Computed values

Crystal; Symmetry; Case; Theory; Remark; Result; measured
HfPdCoSi2; #119; -; hybrid DFT (HSE06); -; near-Fermi-level density of states (DOS, window half-width ≈ 0.2 eV) 0.432 states/eV per atom; -
BaCaHf2O6; Imm2; -; DFT (PBEsol); -; harmonic average of the effective mass of holes over crystal directions 0.886 m_0; -
AgGe2P3; #8; -; vdW-DF2; -; near-Fermi-level density of states (DOS, window half-width ≈ 0.4 eV) 0.187 states/eV per atom; -
Ga2O3; #194; -; DFT (PBEsol); -; mean atomic volume 10.3 Å^3/atom; Ga2O3 (C2/m): volume = 10.44 Å³/atom (273 K, diffraction)
Sr2PdPtH8; C2/m; -; optB88-vdW; -; mean atomic volume 12.4 Å^3/atom; -
CdHg3Zn4S8; #156; -; DFT-LDA; -; mean atomic volume 21.5 Å^3/atom; -
BaHfAs2; #194; -; hybrid DFT (HSE06); -; calculated electronic band gap 0.00 eV; -
In3GaP2Sb2; #8; at 1 GPa; DFT (PBEsol); without LO-TO splitting; highest phonon wavenumber at q = 0 (without LO–TO splitting) 324 1/cm; -